First-principles data

PBEsol run on GaScYN3 [No. 156] (remark: doubtful) finished: static permittivity = 51.9
SevenNet-l3i5 (machine-learned potential) run on FeMn2Si [No. 225] (remark: not the ground state) finished: volume = 11.0 Å³ per atom
PBEsol run on alpha-cristobalite SiO2 [P41212] finished: energy relative to the anatase structure = -126.6 meV/atom
PBE run on CuIr [No. 65] finished: density of states within about 0.2 eV of the Fermi level = 1.040 states/eV per atom, mean Fermi velocity = 4.092 10⁵ m/s
LDA run on ZnCdSe2 [No. 156] finished: computed smallest direct gap = 0.762 eV [expt.: ZnCdSe2 (alloy, F-43m): band gap = 2.1 eV (experimental value quoted from Adachi's 2009 compilation)]
LDA run on In2PSb [No. 115] (remark: without LO-TO splitting) finished: top optical phonon = 287 cm⁻¹
PET-OMat-S (machine-learned potential) run on MgHgW2O8 [P2] finished: bulk modulus = 116 GPa
SevenNet-0 (machine-learned potential) run on TaAlS4 [No. 65] (remark: without LO-TO splitting) finished: top optical phonon = 403 cm⁻¹
r2SCAN run on NiAs-type MgTe [No. 194] finished: volume = 26.3 Å³ per atom [expt.: MgTe (P63mc): volume = 32.42 Å³/atom (diffraction)]
r2SCAN run on AgSrAs [No. 194], uniaxial strain ε = +2.4% along [1-100] finished: energy relative to the unstrained cell = 4.502 meV/atom, uniaxial stress, positive in tension = 2.387 GPa
LDA run on SnHfSr2O6 [No. 123], P = 3 GPa finished: lattice constant a = 5.679 Å, lattice constant c = 4.039 Å, density = 7.245 g/cm³, mean distance to the nearest neighbour = 2.175 Å, shortest distance from O to its first shell of neighbours = 2.004 Å, longest distance from O to its first shell of neighbours = 2.020 Å
PBE run on Al7Au3Lu [No. 167] finished: volume = 18.0 Å³ per atom [expt.: volume = 17.52 Å³/atom (diffraction)]
PBE+D3(BJ) run on GaTe [No. 194], constrained to the GaSe lattice finished: mean distance to the nearest neighbour = 2.471 Å, mean distance from the Te site to its 3 nearest neighbours = 2.580 Å
SCAN run on hexagonal-diamond Ge [No. 194], uniaxial strain ε = +1% along [11-20] finished: energy relative to the unstrained cell = 0.955 meV/atom, uniaxial stress, positive in tension = 1.338 GPa
PBEsol run on cassiterite (SnO2), under biaxial strain of +1.5% in the (110) plane, other dimensions fixed finished: mean electron mass = 0.15 electron masses [expt.: unstrained SnO2 (P42/mnm): electron mass = 0.3 m_e (density-of-states)]
mBJ run on Pt3AlAgO8 [No. 160] finished: computed band gap = 1.52 eV
PBEsol run on In3Ga2Sb5 [R3m] finished: lattice constant a = 4.499 Å, lattice constant c = 55.15 Å, density = 5.630 g/cm³, mean distance to the nearest neighbour = 2.719 Å, shortest distance from Sb to its first shell of neighbours = 2.650 Å, longest distance from Sb to its first shell of neighbours = 2.821 Å
HSE06@PBE run on NaO [No. 189] finished: computed band gap = 3.79 eV
r2SCAN run on ZrSiC2 [No. 6] (remark: doubtful) finished: mean electron mass = 1.28 electron masses
GLLB-SC run on TiHfGe2O8 [No. 6], uniaxial strain ε = +2.4% along [010] (remark: doubtful) finished: mean electron mass = 7.76 electron masses
GFN1-xTB (tight binding) run on Mo3TiSe8 [No. 44] (remark: doubtful: it relaxed to a cell whose proportions differ from the given one's by over 8%) finished: volume = 20.1 Å³ per atom
PBEsol run on ZrTiSn2Se8 [P2/m] (remark: doubtful: it includes the strain energy of another functional's geometry) finished: energy of formation = -0.73 eV per atom
MEAM (force field) run on Co2Fe4Mn [No. 42] finished: volume = 11.6 Å³ per atom
SevenNet-l3i5 (machine-learned potential) run on beta-Ge3N4 finished: elastic constant C44 = 62.03 GPa